DFT results

SnSiO4 (Pnc2) by DFT (PBEsol) → hole mass (harmonic mean over directions) 1.905 m_e
Al$_{2}$As$_{2}$GaP (P3m1, No. 156), neutral As-on-Al antisite (next to 3 As and 1 P), simulation box of 24 atoms by DFT (PBEsol) → mean outward shift of the defect site's first shell of neighbours 0.108 Å, largest shift of a host atom 0.125 Å
CaCd$_{2}$P$_{2}$ (P$\bar{3}$m1, No. 164) by PBE+D3 → computed smallest direct gap 0.984 eV [observed: band gap = 1.58 eV (powder, photoluminescence)]
rutile-type O$_{2}$Si, neutral O monovacancy, 24-atom simulation cell, Si-rich chemical potentials by DFT (PBEsol) → defect formation energy 2.32 eV
FeNi$_{3}$Pd$_{3}$V (P$\bar{4}$m2, No. 115) by vdW-DF-cx → computed band gap 0.00 eV
BiSb$_{5}$Se$_{3}$Te$_{6}$ (Cm, No. 8), 2D sheet, layer count 2 by PET-OMAD-S+D3(BJ) (machine-learned potential) → cleavage energy 0.71 J/m²
CrSi2-type HfSn$_{2}$(0001) slab, 12.6-Å-thick slab by r2SCAN meta-GGA → computed band gap 0.00 eV
CdS, (11$\bar{2}$0)-oriented slab, t ≈ 8 Å, outermost S atoms replaced with Te by DFT-LDA → ionization potential 5.82 eV
BiSe$_{2}$Tl(11$\bar{2}$0) slab (R$\bar{3}$m, No. 166), 6.5-Å-thick slab by MACE-MPA-0 (machine-learned potential) → surface energy 0.40 J/m²
SiTi(010) slab (Cmmm, No. 65), 4.1-Å-thick slab by DFT (PBEsol) → density of states within about 0.2 eV of the Fermi level 0.531 states/eV per atom
GaAl2Sb2As (Cm) by r2SCAN meta-GGA (remark: doubtful) → computed widest gap near the Fermi level 0.919 eV, computed gap between filled and empty levels 0.919 eV
SSe$_{2}$TeZn$_{4}$ (P$\bar{4}$2m, No. 111), neutral Zn self-interstitial, simulation box of 32 atoms by DFT (PBEsol) → largest shift of a host atom 0.131 Å
AlAs, (110)-oriented slab, ≈14-Å-thick layer by revTPSS → ionization potential 5.40 eV
Mg(0001) slab (R$\bar{3}$m, No. 166), 20.8-Å-thick slab by PET-OMAD-S (machine-learned potential) → surface energy 0.59 J/m² [observed: Mg (P63/mmc): mean surface energy = 0.79 J/m²]
IrCo2 (P-3m1) by DFT (PBE) → lattice constant a 2.628 Å, lattice constant c 6.238 Å, density 13.80 g/cm³, mean distance to the nearest neighbour 2.511 Å, shortest distance between two atoms 2.453 Å
InGa2Se2S (Cm), sheet, 1 layer by PBE+D3(BJ) → mean electron mass 0.20 electron masses